Computed values

formula	space group	system	method	remark	result	observed
TiSiO4	F-43m	at 6 GPa	PBEsol	without LO-TO splitting	highest zone-center phonon frequency 1146 cm⁻¹	-
GaBNP	P3m1, no. 156	on the lattice of AlBNP	PBE	-	mean distance to the nearest neighbour 1.770 Å; mean distance from the Ga site to its 3 nearest neighbours 1.963 Å	-
Li<sub>2</sub>TaVO<sub>6</sub>	R-3, no. 148	-	r2SCANh	-	calculated band gap 2.4 eV	-
GeSi2O6	C2	-1% biaxial strain in the (001) plane	PBE	-	longest distance from Ge to its first shell of neighbours 1.754 Å; strain normal to the (001) plane 0.368 %	-
MoSiC<sub>2</sub>	P3m1, no. 156	+3% biaxial strain in the (10-10) plane	PET-MAD-S 1.6 (machine-learned potential)	-	lowest optical phonon at the zone centre (negative if imaginary) 165.2 cm⁻¹	-
LiLaMo<sub>2</sub>O<sub>8</sub>	I-4, no. 82	-	LAK	-	mean electron effective mass 3.85 electron masses	-
InGaAlSb<sub>3</sub>	P3m1, no. 156	+1% biaxial strain in the (0001) plane	PBE	-	strain normal to the (0001) plane -0.507 %	-
IF<sub>3</sub>	Cmc2<sub>1</sub>, no. 36	-	rev-vdW-DF2	-	calculated smallest direct gap 1.870 eV	-
ordered Hf<sub>0.25</sub>Ti<sub>0.75</sub>O<sub>2</sub>	Cm, no. 8	-1.5% biaxial strain in the (100) plane	GFN1-xTB (tight binding)	doubtful	hole mass (harmonic mean over directions) 3.626 m_e	-
ordered In<sub>0.5</sub>Ga<sub>0.5</sub>N	P-4m2, no. 115	+0.5% biaxial strain in the (001) plane	r2SCAN+D4	-	lowest optical phonon at the zone centre (negative if imaginary) 152.4 cm⁻¹	-
Sc2LuAlO6	R3	-	MACE-MPA-0 (machine-learned potential)	-	lowest optical phonon at the zone centre (negative if imaginary) 158.3 cm⁻¹	-
Li<sub>2</sub>Ag<sub>4</sub>ZnPb	R-3m, no. 166	-2.4% biaxial strain in the (0001) plane	PET-OMat-S (machine-learned potential)	-	volume 18 Å³ per atom	-
ordered In<sub>0.5</sub>Ga<sub>0.5</sub>As	P3m1, no. 156	-	PBEsol	-	formation energy -0.2 eV per atom	-
ordered BaHf<sub>0.5</sub>Zr<sub>0.5</sub>O<sub>3</sub>	P4/mmm, no. 123	-	PBEsol	-	density 7.312 g/cm³; mean distance to the nearest neighbour 2.259 Å; lattice constant a 4.174 Å; lattice constant c 8.348 Å; mean distance from the Ba site to its 12 nearest neighbours 2.951 Å	-
ordered CdS<sub>0.5</sub>Se<sub>0.25</sub>Te<sub>0.25</sub>	Pm, no. 6	-	PBE	-	mean electron effective mass 0.08 electron masses	-
hexagonal RbGe2AsBr2	P-6m2	-	PBEsol	-	shear modulus (Hill average) 16.60 GPa; Young's modulus (Hill average) 43.18 GPa; elastic constant C11 48.27 GPa; elastic constant C12 26.05 GPa; elastic constant C13 27.41 GPa; elastic constant C33 72.04 GPa	-
Si<sub>4</sub>C<sub>3</sub>Ge	Amm2, no. 38	-	PBE+D3	-	density of states within about 0.2 eV of the Fermi level 0.105 states/eV per atom	-
wurtzite ZnO	-	+2% uniaxial strain along [1-100], other dimensions held	SevenNet-l3i5 (machine-learned potential)	-	energy relative to the unstrained cell 2.883 meV/atom; uniaxial stress, positive in tension 3.697 GPa	-
SrZrO<sub>3</sub>	Pm-3m, no. 221	on the lattice of SrTiO3	PBEsol	-	mean distance to the nearest neighbour 2.108 Å; mean distance from the Zr site to its 6 nearest neighbours 1.946 Å	-
K<sub>2</sub>CuPCl<sub>6</sub>	Fm-3m, no. 225	-	SevenNet-l3i5 (machine-learned potential)	-	bulk modulus 31 GPa	-
K<sub>2</sub>HgSnCl<sub>6</sub>	P4/mmm, no. 123	-	PBE	-	volume 32 Å³ per atom	-
Ni<sub>3</sub>TeP<sub>3</sub>Cl<sub>3</sub>	R3, no. 146	+0.8% uniaxial strain along [0001]	LDA	-	density of states within about 0.2 eV of the Fermi level 0.612 states/eV per atom; energy relative to the unstrained cell 0.126 meV/atom; uniaxial stress, positive in tension 0.234 GPa	-
PtNi<sub>7</sub>Ge<sub>2</sub>Si<sub>6</sub>	Pm, no. 6	+1.2% biaxial strain in the (010) plane	MACE-MPA-0 (machine-learned potential)	-	volume 13 Å³ per atom	-
Cs2LiInCl6	R-3m	-	PBE	-	mean electron effective mass 0.74 electron masses	-
Ga<sub>2</sub>AlAs<sub>3</sub>	P3m1, no. 156	+0.8% biaxial strain in the (0001) plane	HSE06	-	calculated band gap 1.4 eV	-
SrPbPBr	-	sheet	PBEsol+D3	doubtful	electron affinity 4.6 eV	-
Ga<sub>2</sub>SbCl	P-6m2, no. 187	at 0.5 GPa	rev-vdW-DF2	-	lattice constant a 3.622 Å; lattice constant c 19.34 Å; density 4.483 g/cm³; mean distance to the nearest neighbour 2.614 Å; shortest distance from Cl to its first shell of neighbours 2.639 Å; longest distance from Cl to its first shell of neighbours 2.639 Å	-
zinc-blende SiC	-	at 6 GPa	r2SCAN	-	volume 10 Å³ per atom	SiC (F-43m) at ambient pressure: volume = 10.35 Å³/atom (diffraction)
rock-salt SnTe	Fm-3m, no. 225	-	PBEsol	-	longitudinal speed of sound in a polycrystal 3.685 km/s; transverse speed of sound in a polycrystal 2.185 km/s; elastic Debye temperature 229.6 K	longitudinal speed of sound = 3250 m/s (ultrasonic pulse echo), transverse speed of sound = 1838 m/s, Debye temperature = 139 K (high-temperature constant value)
Ga<sub>3</sub>N<sub>2</sub>P	P6<sub>3</sub>mc, no. 186	at 1.5 GPa	MACE-MPA-0 (machine-learned potential)	-	volume 14 Å³ per atom	-
YLuAl2O6	P-3m1	at 5 GPa	MACE-MPA-0+D3(BJ) (machine-learned potential)	-	volume 11 Å³ per atom	-
CuZnO2	P3m1	-	MACE-MPA-0 (machine-learned potential)	-	lowest optical phonon at the zone centre (negative if imaginary) 67.94 cm⁻¹	-